DFT results

T′-lanthanum cuprate, +3% biaxial strain in the (110) plane / PET-MAD-S 1.6 (machine-learned potential) / E_strained − E_unstrained 20.62 meV per atom / direction-averaged in-plane stress σ_ip (positive for tension) 7.499 GPa
tetragonal LiIn2SbTe2 (space group No. 119), -1.5% biaxial strain in the (110) plane / r2SCAN meta-GGA / E_strained − E_unstrained 1.912 meV per atom / direction-averaged in-plane stress σ_ip (positive for tension) -0.616 GPa
MgHgZn2S4 (space group P3m1) / DFT (PBEsol) (remark: doubtful: two programs disagree under PBEsol) / c-axis component of the lattice thermal conductivity tensor at 300 K 1.370 W m-1 K-1
orthorhombic Ta3W6NbMo2 (space group No. 71) / HSE06 hybrid DFT / electronic density of states near the Fermi level (within about 0.4 eV) 0.414 states/eV per atom / highest Γ-point phonon frequency of the simulation cell 264.5 cm^-1 / enthalpy of mixing ΔH_mix from the Immm end members TaW2Mo and TaW2Nb -5.259 meV per atom
rhombohedral La2PtAl3 (space group No. 166), at 1 GPa / HSEsol / lowest optical-branch frequency at the BZ center (negative for an imaginary mode) 86.98 cm^-1
monoclinic BiSb3S6 (space group No. 8), at 0.5 GPa / rVV10 / unit cell dimension a 19.97 angstrom / b lattice parameter 3.969 angstrom / cell length c 6.994 angstrom / calculated density 4.899 g cm⁻³ / mean nearest-neighbour (NN) spacing 2.676 angstrom / minimum first-shell coordination distance d_min of Bi 2.805 angstrom
monoclinic MgCu2SiS2Se2 (space group No. 5) / DFT (PBEsol) (remark: doubtful) / static dielectric constant 10
orthorhombic VIr / HSE12s / average volume per atom 13 Å3/atom; vs experimental value: volume = 13.67 Å³/atom (diffraction)